Calculated properties

LaMg3 in Fm-3m by SCAN → electronic density of states near the Fermi level (within about 0.2 eV) 0.468 states/eV per atom
CaHg in R-3m by r2SCAN+rVV10 → electronic density of states near the Fermi level (within about 0.4 eV) 0.544 states/eV per atom
B2 AuY in Pm-3m by r²SCAN → calculated E_gap 0.00 eV
RuOsAl2 in P4/mmm by GGA-PBEsol → mean atomic volume 13.3 Å^3/atom
rock salt LiF by GW (G0W0 from PBE) → calculated E_gap 13.55 eV; vs measured: band gap 14.0 eV
Mg3PbS4 in Pm-3m by r²SCAN → ρ_calc 4.159 g/cm³, mean nearest-neighbour (NN) spacing 2.732 Å, unit-cell edge length a 5.463 Å, average bond length from Pb to its 6 closest atoms 2.732 Å, average bond length from Mg to its 6 closest atoms 2.732 Å
In2ScN3 in P-3m1 by PET-OMAD-S (machine-learned potential) (remark: without LO-TO splitting) → highest Γ-point phonon frequency 567 1/cm
Ag in Fm-3m by AM05 (remark: doubtful) → electronic density of states near the Fermi level (within about 0.2 eV) 0.263 states/eV per atom
B2 MgAg in Pm-3m by GGA-PBE → bulk modulus B 64 GPa; vs measured: bulk modulus 65.5 GPa (beta', single crystal, 300 K, from single-crystal elastic constants)
fluorite CdF2 by GGA-PBEsol → unit-cell edge length a 5.393 Å, ρ_calc 6.369 g/cm³, mean nearest-neighbour (NN) spacing 2.335 Å, shortest Cd nearest-neighbour distance 2.335 Å, maximum first-shell Cd–neighbour separation r_max 2.335 Å; vs measured: a = 5.39 Å (cF12), density 6.33 g/cm³ (298 K)
Hg2TeSe in P-4m2 by GGA-PBE → mixing energy relative to HgTe and HgSe in the F-43m structure 10.88 meV/atom
Ti in P6/mmm, -0.5% biaxial strain in the (0001) plane by MEAM (force field) → lowest ω_opt(Γ) (< 0 if imaginary) 74.28 1/cm
BaAlGeH in P3m1, (0001) in-plane biaxial strain of +2% by GGA-PBEsol → unit-cell edge length a 4.416 Å, lattice parameter c 5.020 Å, ρ_calc 4.660 g/cm³, mean nearest-neighbour (NN) spacing 2.170 Å, shortest Ge nearest-neighbour distance 2.583 Å, maximum first-shell Ge–neighbour separation r_max 2.583 Å; vs measured: unstrained BaAlGeH (P3m1): a = 4.345 Å (powder diffraction)
face-centered cubic Au by MACE-MPA-0 (machine-learned potential) → speed of sound (longitudinal, polycrystalline) 2.985 km s⁻¹, transverse sound velocity vt of the polycrystalline aggregate 1.038 km s⁻¹, elastic-constant Debye temperature TD 133.8 K; vs measured: longitudinal speed of sound 3240 m/s (293 K, hard-drawn), transverse speed of sound 1200 m/s (293 K, hard drawn), Debye temperature 165 K (fcc, 0 K, calorimetric)
Zr2HfC in P63/mmc by GGA-PBEsol → bulk modulus B 130 GPa
CrSi2 in P6422 by GGA-PBEsol → mean atomic volume 11.6 Å^3/atom; vs measured: volume 12.02 Å³/atom (diffraction)
B2 TiRu in Pm-3m by r²SCAN → elastic-constant Debye temperature TD 506.9 K
TlSe-type TlInS2 in I4/mcm by GGA-PBEsol → c13 17.53 GPa, c33 97.86 GPa, c44 11.28 GPa, Poisson's ratio from the Hill-averaged bulk and shear moduli 0.299, speed of sound (longitudinal, polycrystalline) 2.876 km s⁻¹, transverse sound velocity vt of the polycrystalline aggregate 1.539 km s⁻¹
rock salt BaS by GGA-PBE (remark: without LO-TO splitting) → highest Γ-point phonon frequency 137 1/cm; vs measured: highest zone-centre phonon 150 cm⁻¹ (infrared reflection TO mode)
WMoC in R3m by GGA-PBE → electronic density of states near the Fermi level (within about 0.2 eV) 0.498 states/eV per atom, average Fermi velocity 5.709 10⁵ m/s
perovskite KVF3 in Pm-3m by r²SCAN (remark: not the ground state; without LO-TO splitting) → highest Γ-point phonon frequency 487 1/cm
Mo in Im-3m by DFT-LDA → mean atomic volume 15.1 Å^3/atom; vs measured: volume 15.57 Å³/atom (diffraction)
Ta2MoN3 in P-62m by MACE-MPA-0 (machine-learned potential) → c11 267.5 GPa, c12 391.8 GPa, c13 220.1 GPa, c33 410.4 GPa, c44 76.02 GPa
bromellite (BeO), under 3 GPa by DFT-LDA → CBM effective mass 0.68 m₀
body-centered cubic Ta, (001) in-plane biaxial strain of +3% by GGA-PBE (remark: doubtful) → strain energy 20.22 meV/atom
alpha-GaF3 by SCAN → calculated minimum vertical band gap 5.907 eV; vs measured: band gap 9.8 eV
Na in C2/m by PET-OMAD-S (machine-learned potential) → energy relative to bcc -1.35 meV/atom
WC-type NbN by PET-OMat-S (machine-learned potential) → enthalpy of formation -1.15 eV atom⁻¹; vs measured: NbN (phase not stated): formation enthalpy -56.2 kcal/mol, or -1.22 eV/atom (298 K)
half-Heusler ScPdSb in F-43m, under 1.5 GPa by PET-OMAD-S (machine-learned potential) → average κL at room temperature 13.64 W m⁻¹ K⁻¹, mean κ_lat of the monoisotopic crystal at room temperature 13.91 W m⁻¹ K⁻¹
BeZnS2 in P63mc by PET-OMat-S (machine-learned potential) → Voigt–Reuss–Hill shear modulus 44.68 GPa, Young's modulus (Voigt–Reuss–Hill average) 112.5 GPa, c11 134.8 GPa, c12 50.15 GPa, c13 38.71 GPa, c33 178.8 GPa
NiAs-type MgSe in P63/mmc by PET-OMAD-S (machine-learned potential) → E − E_rocksalt 8.00 meV/atom
HfNbN2 in P-6m2 by r²SCAN → elastic-constant Debye temperature TD 585.5 K